DFT results

GST (Cm, #8) / optB88-vdW / E_f -0.1 eV per atom [measured: Ge2Sb2Te5 (layered tetradymite-like, P-3m1): formation enthalpy = -96.16 kJ/mol, or -0.1107 eV/atom (298 K, silver-saturated, extrapolated from 455-505 K, EMF of galvanic cells)]
HfNbO4 (P-4m2, #115), uniaxial strain ∥ [001]: +2.4% / PET-OMAD-S (machine-learned potential) / strain energy 4.931 meV/atom / uniaxial stress σ (positive in tension) 5.969 GPa
AlInSb2 (R3m, #160), under biaxial strain of -0.75% in the (0001) plane / DFT (PBEsol) / electron band mass 0.04 m_e
Be2Gd2O5 (C2/c, #15) / PBE+U / total magnetic moment per atom 1.6 μB per atom
BiS4Ta (Cmmm, #65) / DFT (PBE) (remark: doubtful) / density of states N(E) averaged over approximately EF ± 0.2 eV 0.134 states/eV per atom
Li2SnN2 (P-3m1) / DFT (PBE) / computed smallest valence-to-conduction band gap at the same k-point 2.304 eV
B2 AgZn / DFT (LDA) (remark: without LO-TO splitting) / highest-frequency Γ mode without LO–TO splitting 169 cm^-1
Ge4SSe3 (Pm), -2.4% biaxial strain in the (001) plane / GLLB-SC (remark: doubtful: the k-points may have missed a band edge, or a crossing of bands) / electron band mass 0.23 m_e
AlCMn3 (Pm-3m, #221), AFM stacking of FM (111) layers / DFT (PBEsol) / atomic volume 11 Å³/atom
InBPAs (R3m) / PBE+D3(BJ) (remark: doubtful: the gap is so narrow that the bands may be inverted) / electron band mass 0.06 m_e
Ni2InSb (Pmn21), -4.5% uniaxial strain along [001] / DFT (PBEsol) / longest Sb bond length in the first coordination shell 2.672 Å / average transverse strain 1.776 %
Cl4CuGa (P2/m, #10) / GW (G0W0@PBEsol) / computed E_gap 1.8 eV
ε-niobium nitride (P63/mmc, #194) / DFT (PBEsol) / atomic volume 11 Å³/atom [measured: NbN (Fm-3m): volume = 10.50 Å³/atom (diffraction)]
O8Si3Sn (C2/m, #12) / revPBE / computed E_gap 3.3 eV
GeSi2Sn (P3m1, #156), pressure: 2 GPa / DFT (r2SCAN) (remark: without LO-TO splitting) / highest-frequency Γ mode without LO–TO splitting 471 cm^-1
lead(II) oxide (P4/nmm, #129), using the SnO cell parameters / PBE+D3(BJ) / avg. NN distance rNN 2.276 Å / average nearest-neighbor distance at the 4-coordinate Pb site 2.276 Å
PtRu4 (P-3m1, #164), under biaxial strain of -3% in the (0001) plane / DFT (r2SCAN) / cell parameter a 2.635 Å / lattice constant c 22.27 Å / density 14.87 g/cm3 / avg. NN distance rNN 2.619 Å / distance from platinum to the closest atom in its first coordination shell 2.635 Å / longest Pt bond length in the first coordination shell 2.957 Å
AsBaClSr (P4/mmm, #123) / DFT (PBEsol) / atomic volume 32 Å³/atom
hexagonal close-packed rhodium / DFT (PBEsol) (remark: doubtful) / atomic volume 14 Å³/atom [measured: Rh (Fm-3m): volume = 13.75 Å³/atom (diffraction)]
Ni3Al4 (C2/m), on the lattice of Ni3Sn4 / DFT (PBEsol) / avg. NN distance rNN 2.480 Å / first-shell ⟨d⟩ at the Al site 2.604 Å
Al2NiRu (P4/mmm, #123), under biaxial strain of -1% in the (110) plane / DFT (PBEsol) / atomic volume 12 Å³/atom
HfSSe, 2D form / r2SCAN+rVV10 / electron affinity χ 5.0 eV
Cd2Zr (Fd-3m, #227), using the ZrZn2 cell parameters / PW91 / density of states N(E) averaged over approximately EF ± 0.2 eV 1.230 states/eV per atom
BaCaO6Zr2 (Imm2, #44), strained +4.5% in shear between [001] and [010] / DFT (PBE) / computed E_gap 3.7 eV